HSE12s run on L12 TiAl3 (Pm-3m, cubic), ε_[110] = +0.5%, uniaxial finished: volume per atom = 15 Å³/atom
PET-OMAD-S (machine-learned potential) run on tetragonal ZrTi intermetallic (P4/mmm, tetragonal) finished: volume per atom = 19 Å³/atom
SCAN+rVV10 run on cubic In4Sb3As (Pm-3m, cubic) finished: volume per atom = 26 Å³/atom
PET-OMat-S (machine-learned potential) run on rhombohedral CaZn3O4 (calcium zinc oxide) (R-3m, rhombohedral) finished: volume per atom = 11 Å³/atom
DFT (r2SCAN) run on tetragonal Rb2MnI5Br (I4mm, tetragonal) finished: volume per atom = 39 Å³/atom
DFT (r2SCAN) run on rhombohedral LiYSSe (R3m, rhombohedral) finished: volume per atom = 22 Å³/atom
hybrid DFT (HSE06) run on tetragonal Ta3ZrW2 intermetallic (P4/mmm, tetragonal) finished: volume per atom = 18 Å³/atom
PET-OMat-S (machine-learned potential) run on cubic LaYPd2 intermetallic (Fm-3m, cubic) finished: volume per atom = 24 Å³/atom
GFN1-xTB (tight binding) run on trigonal Sn2GeSi (P3m1, trigonal), (11-20) in-plane biaxial strain of +0.75% finished: volume per atom = 28 Å³/atom
DFT (PBEsol) run on Cd3HgSSeTe2 (Amm2) finished: volume per atom = 30 Å³/atom
SevenNet-l3i5 (machine-learned potential) run on Mg3FeO4 (Pm-3m) (remark: not the ground state) finished: volume per atom = 10 Å³/atom
OFR2 run on tetragonal Sr2NbO4 (strontium niobium oxide) (I4/mmm, tetragonal), ε_[110] = +2%, uniaxial finished: volume per atom = 15 Å³/atom
DFT (r2SCAN) run on Cs2KNaOI2 (Immm), +1.2% biaxial strain in the (001) plane finished: volume per atom = 39 Å³/atom
DFT (PBEsol) run on tetragonal Hf2CuNi3Al2 intermetallic (P-4m2, tetragonal) finished: volume per atom = 14 Å³/atom
DFT (r2SCAN) run on monoclinic Mg2Zn2TeS3 (Cm, monoclinic) finished: volume per atom = 23 Å³/atom
DFT (r2SCAN) run on SrZnC2O6 (R-3), -0.75% biaxial strain in the (10-10) plane finished: volume per atom = 11 Å³/atom
PET-OMAD-S (machine-learned potential) run on B1 ZrC, (110) in-plane biaxial strain of +1.5% finished: volume per atom = 13 Å³/atom; vs expt.: unstrained ZrC (Fm-3m): volume = 12.98 Å³/atom (298 K, diffraction)
r²SCAN+D3(BJ) run on rhombohedral Pt2Cu3 intermetallic (R-3m, rhombohedral), (0001) in-plane biaxial strain of -1.2% finished: volume per atom = 13 Å³/atom
DFT-LDA run on orthorhombic Rb2LiBi intermetallic (Cmcm, orthorhombic) finished: volume per atom = 38 Å³/atom
PET-OMAD-S+D3(BJ) (machine-learned potential) run on rhombohedral NaPt2Te3 (sodium platinum telluride) (R-3m, rhombohedral) (remark: doubtful: it relaxed to a cell whose proportions differ from the given one's by over 8%) finished: volume per atom = 25 Å³/atom
HSE03+SOC run on monoclinic Hf2ZrTi3N6 (hafnium zirconium titanium nitride) (C2/m, monoclinic), ε_[100] = -1.6%, uniaxial finished: volume per atom = 10 Å³/atom
PET-OMat-S (machine-learned potential) run on tetragonal Mg3Zn2O5 (magnesium zinc oxide) (I4/mmm, tetragonal), 6 GPa finished: volume per atom = 10 Å³/atom
r²SCAN+SOC run on orthorhombic NbTa3 intermetallic (Immm, orthorhombic), 8 GPa finished: volume per atom = 17 Å³/atom
DFT-LDA run on tetragonal CdSiP2 (I-42d, tetragonal), ε_[100] = +0.5%, uniaxial finished: volume per atom = 20 Å³/atom
DFT (r2SCAN) run on tetragonal RuNi3Si2 (ruthenium nickel silicide) (P4mm, tetragonal) finished: volume per atom = 12 Å³/atom
r²SCAN+rVV10 run on rhombohedral Sc2PbTiO6 (scandium lead titanium oxide) (R3, rhombohedral) finished: volume per atom = 12 Å³/atom
PBEsol+D3(BJ) run on rhombohedral KCu2BiCl6 (potassium copper bismuth chloride) (R-3, rhombohedral) (remark: doubtful: it relaxed to a cell whose proportions differ from the given one's by over 8%) finished: volume per atom = 26 Å³/atom
optB88-vdW run on VW (Pm-3m) finished: volume per atom = 15 Å³/atom
vdW-DF3-opt1 run on hexagonal AlIn2GaO6 (aluminum indium gallium oxide) (P-6m2, hexagonal) finished: volume per atom = 11 Å³/atom
GFN1-xTB (tight binding) run on GaAl4P2As3 (Imm2) finished: volume per atom = 22 Å³/atom
SOGGA run on V3Mo (C2/m) finished: volume per atom = 13 Å³/atom
hybrid DFT (HSE06) run on InGeGaTe3 (I4mm) finished: volume per atom = 28 Å³/atom